Computed values

rhombohedral DyAgO2 (space group R-3m, No. 166) by r2SCAN => volume 16.5 Å³/atom
monoclinic Zn2ZrO4 (space group C2/m, No. 12), (100) facet by r2SCAN => surface energy 0.59 J/m2
cubic LiSc3O4 (space group Pm-3m, No. 221) by r2SCAN => bulk modulus 185 GPa
monoclinic LiV2F7 (space group C2/c, No. 15) by Boltzmann equation in r²SCAN => share of the lattice thermal conductivity that is tunnelling between modes at 300 K by the Boltzmann equation in r2SCAN 16.04 %, mean width of the phonons, as a share of their frequency, at 300 K by the Boltzmann equation in r2SCAN 3.92 %
tetragonal Cu6ZnFe2Si3S12 (space group I-4, No. 82) by Boltzmann equation in r²SCAN => mean width of the phonons, as a share of their frequency, at 300 K by the Boltzmann equation in r2SCAN 2.62 %
rhombohedral Tl6TeO6 (space group R-3, No. 148) by r²SCAN+U => highest vibration at Γ, without the longitudinal shift 634 cm⁻¹, share of the strongest infrared line in the strength of all 34 %, strength of the strongest infrared line 3326 km/mol per formula unit, strength per volume of all the infrared lines 38.98 km/mol per Å³, frequency of the strongest infrared line 352 cm⁻¹
hexagonal NaNbS2 (space group P6_3/mmc, No. 194) by r²SCAN+rVV10 => density 4.23 g/cm³, energy above competing phases -61 meV/atom, cohesive energy 4.96 eV/atom
orthorhombic Co2FeO4 (space group Imma, No. 74) by Boltzmann equation in r²SCAN (remark: without scattering by spins) => ratio of the best direction's lattice thermal conductivity to the worst's at 300 K by the Boltzmann equation in r2SCAN 1.17, lattice thermal conductivity in its worst direction at 300 K by the Boltzmann equation in r2SCAN 21.89 W/(m K), mean lattice thermal conductivity in r2SCAN at 300 K 23.5 W/(m K)
cubic Sc3Al5O12 (space group Ia-3d, No. 230) by HSE06 => formation energy -3.34 eV/atom
tetragonal ordered ZnTe0.5S0.5 (space group I-42d, No. 122) by r²SCAN+rVV10 => shear modulus 30 GPa, Young's modulus 78 GPa
tetragonal Cu2S (space group P4_32_12, No. 96), temperature: 150 by Boltzmann equation in r²SCAN => mean lattice thermal conductivity at 150 K by the Boltzmann equation in r2SCAN 2.14 W/(m K), lattice thermal conductivity in its worst direction at 150 K by the Boltzmann equation in r2SCAN 1.68 W/(m K), ratio of the best direction's lattice thermal conductivity to the worst's at 150 K by the Boltzmann equation in r2SCAN 1.41, mean width of the phonons, as a share of their frequency, at 150 K by the Boltzmann equation in r2SCAN 2.58 %, share of the lattice thermal conductivity that is tunnelling between modes at 150 K by the Boltzmann equation in r2SCAN 6.70 %
tetragonal LaSeF, (111) facet by r2SCAN => surface energy 0.64 J/m2
trigonal Ag2InGaO4 (space group P-3m1, No. 164) by derived from AMSET without the carriers' screening of phonons (r²SCAN's bands fitted to HSE06's, with spin-orbit coupling), and from the phonons' Boltzmann equation (r²SCAN) => peak figure of merit with electrons at 600 K for the lattice scaled from 300 K 0.034
KCuZrSe3 (space group Cmcm) by DD-RSH-CAM with spin-orbit coupling => calculated band gap 1.19 eV; vs lab value: band gap 0.9 eV (powder, diffuse reflectance)
DyFeO3 orthoferrite by r²SCAN+U => volume 11.2 Å³/atom; vs lab value: volume 11.31 Å³/atom (293 K, diffraction)
orthorhombic Hg2BeTe3 (space group Cmc2_1, No. 36) by DD-RSH-CAM with spin-orbit coupling => calculated band gap 1.08 eV
cubic Lu2MgTe4 (space group Fd-3m, No. 227), temperature: 300 by Boltzmann equation in PET-MAD, on a structure that the potential relaxed and DFT didn't => mean lattice thermal conductivity at 300 K by the Boltzmann equation in a learned potential 3.66 W/(m K), lattice thermal conductivity in its best direction at 300 K by the Boltzmann equation in a learned potential 3.66 W/(m K), lattice thermal conductivity in its worst direction at 300 K by the Boltzmann equation in a learned potential 3.66 W/(m K), ratio of the best direction's lattice thermal conductivity to the worst's at 300 K by the Boltzmann equation in a learned potential 1.00, mean lattice thermal conductivity with one isotope of each element at 300 K by the Boltzmann equation in a learned potential 3.70 W/(m K), mean width of the phonons, as a share of their frequency, at 300 K by the Boltzmann equation in a learned potential 1.26 %
hexagonal ordered GaTe0.25Se0.75 (space group P6_3mc, No. 186) by r²SCAN+rVV10 => density 5.15 g/cm³, energy above competing phases 25 meV/atom, cohesive energy 3.43 eV/atom
hexagonal ScHfSn (space group P6_3/mmc, No. 194), (10-10) facet by PBEsol => work function 3.65 eV
cubic Zr3InN (space group Pm-3m, No. 221) by PBEsol => formation energy -0.97 eV/atom
AuSbF6 (space group R-3) by r2SCAN => formation energy -1.95 eV/atom
perovskite LuGaO3 (space group Pnma) by HSE06 => net magnetic moment 0.00 μB/atom
tetragonal CeOs2Si2 (space group I4/mmm, No. 139) by PBEsol => net magnetic moment 0.00 μB/atom
tetragonal Zn2OS (space group I-42d, No. 122) by Boltzmann equation in r²SCAN => share of the lattice thermal conductivity that is tunnelling between modes at 300 K by the Boltzmann equation in r2SCAN 0.97 %, ratio of the best direction's lattice thermal conductivity to the worst's at 300 K by the Boltzmann equation in r2SCAN 1.07, lattice thermal conductivity in its worst direction at 300 K by the Boltzmann equation in r2SCAN 20.62 W/(m K), mean width of the phonons, as a share of their frequency, at 300 K by the Boltzmann equation in r2SCAN 1.40 %, mean lattice thermal conductivity in r2SCAN at 300 K 21.1 W/(m K)
trigonal MgCdSeS (space group P3m1, No. 156) by r²SCAN+rVV10 => calculated least direct gap 1.95 eV
Aurivillius-phase SrBi2Ta2O9 (space group Cmc2_1, No. 36) by HSE06 => calculated least direct gap 3.81 eV, calculated band gap with spin-orbit coupling 3.78 eV, density 8.60 g/cm³, energy above competing phases -12 meV/atom; vs lab value: band gap 3.94 eV (photoconductivity), density 8.785 g/cm³ (orthorhombic layered perovskite, theoretical density from lattice constants)
monoclinic Bi3NbO8 (space group Pc, No. 7) by r²SCAN+rVV10 => net magnetic moment 0.00 μB/atom
monoclinic TaSb2 (space group C2/m, No. 12) by optB86b-vdW => density 10.39 g/cm³, energy above competing phases -51 meV/atom, states at Fermi level 0.13 per eV per atom
cubic La3TiO (space group Pm-3m, No. 221) by PBEsol => bulk modulus 66 GPa
monoclinic Bi2O2(C4O4) (space group C2/m, No. 12) by r2SCAN => volume 14.1 Å³/atom
BaSr2O3 (space group P-3m1) by r2SCAN => lattice thermal conductivity along a at 300 K by the Boltzmann equation in r2SCAN 4.24 W/(m K), lattice thermal conductivity along b at 300 K by the Boltzmann equation in r2SCAN 4.24 W/(m K), lattice thermal conductivity along c at 300 K by the Boltzmann equation in r2SCAN 4.15 W/(m K), free path beyond which half of the heat is carried at 300 K by the Boltzmann equation in r2SCAN 19.1 nm, mean lattice thermal conductivity with one isotope of each element at 300 K by the Boltzmann equation in r2SCAN 4.22 W/(m K), share of the heat-carrying phonons' scattering that is by four-phonon collisions in r2SCAN at 300 K 10.5 %
rhombohedral (CS2)(S12) (space group R-3m, No. 166) by HSE06+D3 => calculated least direct gap 3.51 eV, density 2.06 g/cm³, energy above competing phases 78 meV/atom